Computed values

## Cu$_{2}$La [P6/mmm]
rVV10 results
length of lattice vector a: 4.369 Å
lattice constant c: 3.869 Å
lab value: a = 4.346, c = 3.82 Å (300 K, powder X-ray diffraction)

## CsCl-type LuPd [Pm-3m]
rVV10 results
length of lattice vector a: 3.459 Å
lab value: a = 3.415 Å (CsCl type)

## Ti5Ge3 [P63/mcm]
vdW-DF3-opt2 results
length of lattice vector a: 7.532 Å
lattice constant c: 5.171 Å
lab value: a = 7.552, c = 5.234 Å (Mn5Si3 type (D8_8), X-ray diffraction)

## Heusler Rh2CuSn [Fm-3m]
HSE06 hybrid DFT results
length of lattice vector a: 6.144 Å
lab value: a = 6.146 Å (Heusler)

## Heusler MnCo$_{2}$Si
LAK results
length of lattice vector a: 5.658 Å
lab value: a = 5.654 Å (bulk)

## Bi$_{3}$O$_{4}$Cl [C2/c]
DFT (PBE) results
length of lattice vector a: 19.741 Å
lattice parameter b: 5.795 Å
lattice constant c: 5.822 Å
∠(a, c): 107.01 deg

## RhSi [P21/c]
MS2 results
length of lattice vector a: 4.579 Å
lattice parameter b: 4.575 Å
lattice constant c: 5.520 Å
∠(a, c): 116.22 deg
lab value: a = 4.588, b = 4.568, c = 5.535 Å (on the paper's own axes)

## NaTl-type lithium aluminide
PBE+D3 results
length of lattice vector a: 6.233 Å
lab value: a = 6.37 Å (δ, cubic)